Simulation summary

When ZnNiGe (Cmce) is calculated with r²SCAN, the bulk elastic modulus is 119 GPa.
We ran r²SCAN on KAlGeO4 (P63) and found that its crystallographic density Dx is 3.14 g/cm³ and its cohesive energy (E_coh) is 5.28 eV/atom.
When Li2Eu2BiSb (P21/m) is calculated with r²SCAN, the bulk elastic modulus is 35 GPa.
We ran HSE06 on TaMgCsO4 (I-4) and found that its calculated smallest direct band-gap energy Eg,dir is 5.70 eV.
We ran r2SCAN+rVV10 on OsRbCl6 (P4/nmm) and found that its largest atomic magnetic moment is 1.55 Bohr magnetons, its μ0M is 0.00 T and its energy advantage of parallel spin alignment over the best alternative arrangement is -33 meV per magnetic atom.
When SrSiF6 (P42/mcm) is calculated with HSE06, the calculated smallest direct band-gap energy Eg,dir is 9.76 eV.
Experiment gives IrZrSb (F-43m) an optical gap of 1.9 eV (diffuse reflectance). When half-Heusler IrZrSb is calculated with HSE06, the calculated E_gap is 2.1 eV.
We ran r2SCAN+rVV10 on Mn2CsF6 (P41212) and found that its net magnetization is 1.0 μB/atom.
When Mo2KBr5F2 (C2) is calculated with HSE06, the calculated smallest direct band-gap energy Eg,dir is 3.49 eV.
When SrBaSiO4 (Pnma) is calculated with r²SCAN, the volume is 15 Å3/atom.
We ran r²SCAN on Mn2Sc7S10 (C2/m) and found that its largest atomic magnetic moment is 4.19 Bohr magnetons, its μ0M is 0.00 T, its absolute spin polarisation at the Fermi level is 0.0 % and its energy advantage of parallel spin alignment over the best alternative arrangement is -4 meV per magnetic atom.
When SrB2O3F2 (P21/c) is calculated with G0W0 with the Bethe-Salpeter equation (from r2SCAN) (remark: estimated for the indirect exciton, with the direct one at 10.43 eV), the calculated optical band gap (G0W0-BSE) is 9.91 eV.
Measurements on BeF2 (I-43m) find a volume of 17.24 Å³/atom (diffraction). When beryllium difluoride (I-43m) is calculated with r²SCAN, the volume is 16 Å3/atom.
We ran r2SCAN+U on Fe3Li5O8 (R-3m) and found that its crystallographic density Dx is 3.95 g/cm³, its energy above the convex hull of competing phases is 27 meV/atom and its electronic density of states at the Fermi level N(EF) is 0.02 per eV per atom.
As measured, TbKS2 (R-3m) has a volume of 25.94 Å³/atom (295 K, diffraction). When TbKS2 (R-3m) is calculated with r2SCAN+rVV10, the volume is 26 Å3/atom.
In the lab, YNbO4 (C2/c) shows a volume of 12.36 Å³/atom (diffraction). We ran r2SCAN+U on monoclinic yttrium orthoniobate and found that its volume is 12 Å3/atom.